{"compound": "K3Cl2I", "space_group": "P-6m2", "system": "pressurized to 8 GPa", "method": "WC", "direction-averaged hole mass m_h (harmonic mean) [m_0]": 0.675}
{"compound": "Li4BaMgSi2", "space_group": "Pmm2", "system": "(100) plane strained biaxially by -3.6%", "method": "DFT (LDA)", "strain energy per atom [meV atom⁻¹]": 12.55, "mean in-plane stress σ_∥ (positive = tensile) [GPa]": -3.015}
{"compound": "Mn2AgAl", "space_group": "P4/mmm", "system": "spins antiparallel between neighbouring (001) planes", "method": "DFT (PBEsol)", "net magnetization [μ_B/atom]": 0.0}
{"compound": "Cs5Sr2As3", "space_group": "I4/mmm", "method": "MACE-MPA-0 (machine-learned potential)", "elastic constant C44 [GPa]": 9.49, "Poisson's ratio (Voigt–Reuss–Hill average)": 0.239, "v_L (polycrystal) [km/s]": 2.771, "v_t (polycrystal) [km/s]": 1.622, "θ_D from elastic constants [K]": 153.8}
{"compound": "spinel CdGa2O4", "system": "under uniaxial strain of +2% in the [110] direction", "method": "PET-MAD-S 1.6 (machine-learned potential)", "volume [Å^3/atom]": 11}
{"compound": "AgNbS3", "space_group": "R3c", "system": "+3.6% uniaxial strain along [1-100]", "method": "MACE-MPA-0+D3(BJ) (machine-learned potential)", "volume [Å^3/atom]": 20}
{"compound": "HgZn2SeTe2", "space_group": "P3m1", "method": "Stillinger-Weber (force field)", "remark": "without LO-TO splitting", "highest phonon wavenumber at q = 0 (without LO–TO splitting) [1/cm]": 303}
{"compound": "KLaTi2O6", "space_group": "P4/mmm", "method": "MACE-MPA-0 (machine-learned potential)", "remark": "without LO-TO splitting", "highest phonon wavenumber at q = 0 (without LO–TO splitting) [1/cm]": 735}
{"compound": "K2ZrWO6", "space_group": "P4/mmm", "system": "pressurized to 3 GPa", "method": "DFT (r2SCAN)", "mean density of states in a window of roughly ±0.2 eV centred on E_F [states/eV per atom]": 0.089}
{"compound": "Sc2MnS4Cl2", "space_group": "I4/mmm", "system": "+0.75% shear strain between [110] and [001]", "method": "PW91", "computed energy band gap [eV]": 0.0}
{"compound": "Ga2BSbAs2", "space_group": "P3m1", "method": "PBEsol+SOC", "electron band mass [m_0]": 0.19}
{"compound": "LiCuH2", "space_group": "P4/mmm", "method": "optB88-vdW", "frequency of the lowest Γ-point optical mode (negative values denote imaginary frequencies) [1/cm]": -408.2}
{"compound": "InTeI", "space_group": "P21/c", "system": "fixed AuTeI cell", "method": "GLLB-SC", "computed energy band gap [eV]": 1.4}
{"compound": "CaCdSn6S8", "space_group": "P-42m", "method": "MACE-MPA-0 (machine-learned potential)", "volume [Å^3/atom]": 33}
{"compound": "Na8Ag6Mn2O9", "space_group": "P-3", "method": "PBE+U", "cell parameter a [Å]": 6.779, "length of lattice vector c [Å]": 9.525}
{"compound": "ferroelectric LiNbO3", "space_group": "R3c", "system": "+6.75% shear strain between [1-100] and [0001]", "method": "DFT (PBE)", "electron band mass [m_0]": 1.10}
{"compound": "α-Rh2O3", "system": "(0001) plane strained biaxially by +1%", "method": "DFT (PBE)", "remark": "without LO-TO splitting", "highest phonon wavenumber at q = 0 (without LO–TO splitting) [1/cm]": 579}
{"compound": "SbTaC2", "space_group": "P63mc", "method": "DFT (LDA)", "remark": "doubtful: it relaxed to a cell whose proportions differ from the given one's by over 8%", "computed energy band gap [eV]": 0.0}
{"compound": "In2Ga3N2As3", "space_group": "Imm2", "system": "+0.5% uniaxial strain along [100]", "method": "DFT (PBE)", "volume [Å^3/atom]": 20}
{"compound": "LaSc3N4", "space_group": "Cmmm", "system": "P-1 ordering", "method": "DFT (PBE)", "heat of formation [eV/atom]": -1.6}
{"compound": "Fe2Co2Ni", "space_group": "R3m", "method": "MACE-MPA-0 (machine-learned potential)", "Voigt–Reuss–Hill shear modulus [GPa]": 47.61, "Young's modulus E in the Hill approximation [GPa]": 129.8, "elastic constant C11 [GPa]": 270.4, "elastic constant C12 [GPa]": 109.3, "elastic constant C13 [GPa]": 83.51, "elastic constant C33 [GPa]": 330.1}
{"compound": "InGaAlAs3", "space_group": "Cm", "method": "PET-OMat-S+D3(BJ) (machine-learned potential)", "θ_D from elastic constants [K]": 292.5}
{"compound": "tetragonal Ru2Si3", "space_group": "P-4c2", "observed": "band gap 0.44 eV (tetragonal (high-temperature), high-temperature phase, from resistivity, resistivity vs temperature)", "method": "HSE06@PBE", "computed energy band gap [eV]": 0.9}
{"compound": "Sn5Pb4Si", "space_group": "R3m", "method": "DFT (PBE)", "volume [Å^3/atom]": 38}
{"compound": "HfZr2O6", "space_group": "C2", "system": "-1.2% uniaxial strain along [100]", "method": "DFT (PBEsol)", "distance from O to its farthest first-shell neighbor [Å]": 1.958, "⟨ε_⊥⟩ [%]": 0.461}
{"compound": "Ge5C3", "space_group": "P-43m", "method": "SCAN", "remark": "doubtful", "Vickers hardness (empirical model) [GPa]": 14.24, "v_L (polycrystal) [km/s]": 6.793, "v_t (polycrystal) [km/s]": 4.069, "θ_D from elastic constants [K]": 549.1}
{"compound": "HfTi2Ni2Si3", "space_group": "Pm", "method": "PET-OMat-S (machine-learned potential)", "heat of formation [eV/atom]": -0.5}
{"compound": "Zn4GeSi3N8", "space_group": "P-4", "system": "(110) plane strained biaxially by +1.6%", "method": "DFT (r2SCAN)", "length of lattice vector c [Å]": 8.548, "density [g/cc]": 5.120, "avg. NN distance r_NN [Å]": 1.836, "smallest first-neighbour distance of nitrogen [Å]": 1.755, "distance from N to its farthest first-shell neighbor [Å]": 2.071, "out-of-plane strain ε_⊥ for the (110) orientation [%]": -0.930}
{"compound": "HfZrBi2Br2", "system": "ultrathin sheet, both in-plane lattice constants changed by +1%", "method": "DFT (PBE)", "vacuum work function [eV]": 4.3}
{"compound": "WMo", "space_group": "Cmmm", "system": "(001) plane strained biaxially by -3.6%", "method": "MACE-MPA-0 (machine-learned potential)", "remark": "without LO-TO splitting", "highest phonon wavenumber at q = 0 (without LO–TO splitting) [1/cm]": 249}
{"compound": "delafossite CuInO2", "system": "+1.6% biaxial (11-20) strain at constant perpendicular cell length", "method": "PBEsol+D3", "remark": "doubtful: the gap is so narrow that the bands may be crossed or inverted", "computed energy band gap [eV]": 0.1}
{"compound": "GeSi3", "space_group": "P-4m2", "system": "-4.5% biaxial (001) strain at constant perpendicular cell length", "observed": "Si0.75Ge0.25 (diamond-type random alloy, Fd-3m): highest zone-centre phonon 502 cm⁻¹ (film, 300 K, Raman scattering)", "method": "GFN1-xTB (tight binding)", "remark": "without LO-TO splitting", "highest phonon wavenumber at q = 0 (without LO–TO splitting) [1/cm]": 509}